Formula & Symmetry & Theory & Result & measured \\
\hline
scheelite-type PbWO4 & I4_1/a & revPBE & formation enthalpy -1.83 eV atom⁻¹ & formation enthalpy -1121 kJ/mol, or -1.937 eV/atom (298 K, Kubaschewski's thermochemical tables) \\
tetragonal CsO2 & - & PBE & volume 24.5 Å³ per atom & volume 24.55 Å³/atom (diffraction) \\